Li5Sc2Ti6C3 (R-3m) by r2SCAN (remark: the magnetic order is undecided) → largest atomic moment 0.14 μB, magnetisation 0.04 T, size of the spin polarisation at Fermi level 8 %
Li2CrO3 (C2/c) by r2SCAN+U → largest atomic moment 1.67 μB, magnetisation 0.00 T, lead of parallel spins over the best other order -23 meV per magnetic atom
FeO (C2/c) by r2SCAN+U → largest atomic moment 3.39 μB, magnetisation 0.00 T, lead of parallel spins over the best other order -52 meV per magnetic atom [measured: FeO (Fm-3m): ordered moment 4.03 μB (for Fe, for the composition Fe₀.₉₉O, at 8 K, by neutron diffraction, on a powder)]
GeMo2O6 (P42/mnm) by r2SCAN+rVV10 → largest atomic moment 0.47 μB, magnetisation 0.00 T, size of the spin polarisation at Fermi level 0.00 %, lead of parallel spins over the best other order -24 meV per magnetic atom
ZrTi (P-6m2) by r2SCAN → largest atomic moment 0.80 μB, magnetisation 0.02 T, size of the spin polarisation at Fermi level 3 %, lead of parallel spins over the best other order -13 meV per magnetic atom
PbVO3 (P2_1/m) by r2SCAN+U → largest atomic moment 0.71 μB, magnetisation 0.00 T, lead of parallel spins over the best other order -0.7 meV per magnetic atom
FeCoSi2 (P2_1) by r2SCAN → largest atomic moment 0.74 μB, magnetisation 0.28 T, size of the spin polarisation at Fermi level 43 %, lead of parallel spins over the best other order 24 meV per magnetic atom
Ba3VO5 (I4/mcm) by r2SCAN+U (remark: the magnetic order is undecided) → largest atomic moment 0.71 μB, magnetisation 0.00 T, lead of parallel spins over the best other order 0.0 meV per magnetic atom
Gd9Ti6TaO28 (P1) by r2SCAN (remark: the magnetic order is undecided) → largest atomic moment 6.86 μB, magnetisation 0.15 T, lead of parallel spins over the best other order -3 meV per magnetic atom
Hf2TiPt3Zn3 (P6_3/mmc) by r2SCAN (remark: the magnetic order is undecided) → largest atomic moment 0.69 μB, magnetisation 0.00 T, size of the spin polarisation at Fermi level 0.00 %, lead of parallel spins over the best other order -2 meV per magnetic atom
AlTiCl6 (P-31m) by r2SCAN+U+rVV10 → largest atomic moment 0.81 μB, magnetisation 0.00 T, lead of parallel spins over the best other order -6 meV per magnetic atom
KOsCl6 (R-3) by r2SCAN+rVV10 → largest atomic moment 1.59 μB, magnetisation 0.00 T, lead of parallel spins over the best other order -39 meV per magnetic atom
Mo3Fe2GaN (Fd-3m) by r2SCAN → largest atomic moment 2.73 μB, magnetisation 0.00 T, size of the spin polarisation at Fermi level 0.00 %, lead of parallel spins over the best other order -53 meV per magnetic atom
Sc3TiCo4 (Im-3m) by r2SCAN → largest atomic moment 1.21 μB, magnetisation 0.14 T, size of the spin polarisation at Fermi level 48 %
Bi2NiMnO6 (C2/c) by r2SCAN+U → largest atomic moment 2.73 μB, magnetisation 0.50 T, lead of parallel spins over the best other order 13 meV per magnetic atom [measured: Bi2NiMnO6 (monoclinic double perovskite, C2): saturation moment per atom 0.41 μB (ceramic, 5 K, magnetic hysteresis loop)]
Fe3Cr3W8N16 (P-3m1) by r2SCAN (remark: the magnetic order is undecided) → largest atomic moment 3.59 μB, magnetisation 0.38 T, size of the spin polarisation at Fermi level 80 %, lead of parallel spins over the best other order -33 meV per magnetic atom